NbWS2Se2 [P-6m2], -1% biaxial strain in the (0001) plane; PBE+D3(BJ); density of states within about 0.2 eV of the Fermi energy: 0.481 states/eV per atom; total energy per atom referenced to zero strain: 3.179 meV/atom; mean in-plane stress σ∥ (positive = tensile): -2.503 GPa
WGeSi [Cmcm, #63], biaxially strained by +1% in the (010) plane; DFT (r2SCAN) (remark: doubtful); density of states within about 0.2 eV of the Fermi energy: 0.107 states/eV per atom
yttrium nickel borocarbide [I4/mmm, #139], ε_biax = +2% in the (001) plane, all other strains zero; DFT (PBE); density of states within about 0.2 eV of the Fermi energy: 0.493 states/eV per atom; total energy per atom referenced to zero strain: 10.43 meV/atom; mean in-plane stress σ∥ (positive = tensile): 7.417 GPa
Ti2CN [P4/mmm, #123], external pressure of 6 GPa; DFT (PBE); density of states within about 0.2 eV of the Fermi energy: 0.302 states/eV per atom; Fermi-surface average of vF: 6.183 10⁵ m/s
Mg2Ni3Ga [R-3m, #166], uniaxial strain ∥ [1-100]: +3%; DFT (PBEsol); density of states within about 0.2 eV of the Fermi energy: 0.469 states/eV per atom; total energy per atom referenced to zero strain: 6.279 meV/atom; uniaxial tensile stress (negative in compression): 5.046 GPa
HfMoN2 [P-6m2, #187], biaxially strained by +2% in the (0001) plane; DFT (PBE); density of states within about 0.2 eV of the Fermi energy: 0.664 states/eV per atom; total energy per atom referenced to zero strain: 12.40 meV/atom; mean in-plane stress σ∥ (positive = tensile): 9.238 GPa
L12 Fe3Ga [Pm-3m, #221]; DFT (LDA); density of states within about 0.2 eV of the Fermi energy: 0.644 states/eV per atom; Fermi-surface average of vF: 2.549 10⁵ m/s; spin polarization P close to the Fermi level: 3.18 %; largest atomic spin magnetic moment: 2.196 Bohr magnetons [expt.: Fe3Ga (Fm-3m): ordered moment = 2.18 μB (for Fe, 298 K, site D)]
Ga4NSb3 [Amm2, #38]; DFT (PBE); density of states within about 0.2 eV of the Fermi energy: 0.272 states/eV per atom
PbSn [R-3m, #166], biaxially strained by +1.5% in the (10-10) plane; PW91; density of states within about 0.2 eV of the Fermi energy: 0.552 states/eV per atom; Fermi-surface average of vF: 12.46 10⁵ m/s
MnPtPdNi [Pmmm], on the lattice of MnCoPdNi; WC; density of states within about 0.2 eV of the Fermi energy: 0.919 states/eV per atom; Fermi-surface average of vF: 3.071 10⁵ m/s; spin polarization P close to the Fermi level: 13.01 %; largest atomic spin magnetic moment: 3.373 Bohr magnetons
K2NbCl3Br3 [R3m, #160]; DFT (PBE); density of states within about 0.2 eV of the Fermi energy: 0.920 states/eV per atom
beta-cobalt; DFT (PBE); density of states within about 0.2 eV of the Fermi energy: 1.145 states/eV per atom; Fermi-surface average of vF: 3.829 10⁵ m/s; spin polarization P close to the Fermi level: -73.81 %; G_Hill: 100.7 GPa; isotropic Young's modulus in the Voigt–Reuss–Hill (VRH) scheme: 262.8 GPa; C11: 302.4 GPa [expt.: Young's modulus = 199.7 GPa (β (fcc), 298 K), C11 = 225 GPa (298 K); Co (P63/mmc): shear modulus = 77.5 GPa (0 K)]
cubic CaVO3 [Pm-3m, #221]; DFT (PBEsol); density of states within about 0.2 eV of the Fermi energy: 0.315 states/eV per atom; spin polarization P close to the Fermi level: 13.98 %; largest atomic spin magnetic moment: 0.303 Bohr magnetons
HfTiSiGe [Pmm2], at 4 GPa; DFT (PBE); density of states within about 0.2 eV of the Fermi energy: 0.518 states/eV per atom
PtTe [R-3m, #166], biaxially strained by +2% in the (0001) plane; r2SCAN+rVV10; density of states within about 0.2 eV of the Fermi energy: 0.460 states/eV per atom; Fermi-surface average of vF: 8.516 10⁵ m/s
SnMoS4 [P2/m]; r2SCAN+rVV10; density of states within about 0.2 eV of the Fermi energy: 0.361 states/eV per atom
Hf2V3N5 [R-3m, #166], biaxially strained by -0.8% in the (0001) plane; LAK; density of states within about 0.2 eV of the Fermi energy: 0.613 states/eV per atom
ThRu3Si2 [P6/mmm]; DFT (LDA); density of states within about 0.2 eV of the Fermi energy: 0.605 states/eV per atom
ZrTi3NbN5 [I4mm, #107], biaxially strained by -1.2% in the (001) plane; LAK; density of states within about 0.2 eV of the Fermi energy: 0.351 states/eV per atom
C54 TiSi2 [Fddd], -1% biaxial strain in the (001) plane; WC; density of states within about 0.2 eV of the Fermi energy: 0.355 states/eV per atom
MgIrAs2 [R3m, #160]; DFT (LDA); density of states within about 0.2 eV of the Fermi energy: 0.510 states/eV per atom; Fermi-surface average of vF: 5.195 10⁵ m/s
TaNb2VC3 [R3m, #160]; DFT (PBE); density of states within about 0.2 eV of the Fermi energy: 0.470 states/eV per atom
HfTi2NbN4 [Pmm2, #25], external pressure of 6 GPa; WC; density of states within about 0.2 eV of the Fermi energy: 0.389 states/eV per atom
TaNb3N4 [P3m1, #156], external pressure of 6 GPa; DFT (LDA); density of states within about 0.2 eV of the Fermi energy: 0.529 states/eV per atom